Computed values

At the rigid-ion Morse (force field) level, magnesia (MgO) (+2.25% [111] uniaxial strain) shows a strain energy of 3.945 meV per atom and a uniaxial tensile stress (negative in compression) of 5.965 GPa.
According to r²SCAN, tetragonal FeMn3Ni2 (P4/mmm, No. 123) (ε_biax = -3% in the (110) plane) has a computed E_gap of 0.00 eV.
According to LDA (VWN), tetragonal Br2Cl4Rb2Zr (I4/m, No. 87) has a computed E_gap of 3.19 eV. Experimentally, Br2Cl4Rb2Zr (alloy, Fm-3m) has an optical gap of 3.78 eV (optical band gap).
According to PET-OMat-S+D3(BJ) (machine-learned potential), In2Al5P7 (I-4m2) has a G_VRH of 40.91 GPa, an isotropic Young's modulus in the Voigt–Reuss–Hill (VRH) scheme of 105.1 GPa, an elastic modulus C11 of 146.0 GPa, an elastic modulus C12 of 36.41 GPa, an elastic modulus C13 of 62.66 GPa and an elastic modulus C33 of 114.9 GPa.
According to r²SCAN, Zr3TiC (Pm-3m) has a ΔEf of -0.30 eV atom⁻¹.
According to r²SCAN, triclinic As2SSe3Sr (P1, No. 1) has a static dielectric constant κ of 16.6.
At the HSE level, orthorhombic Ag2S2SnTe (Cmc2_1, No. 36) shows an effective mass of electrons of 0.14 m_e.
According to r²SCAN, LaZr3 (P-6m2) has a ΔEf of 0.12 eV atom⁻¹.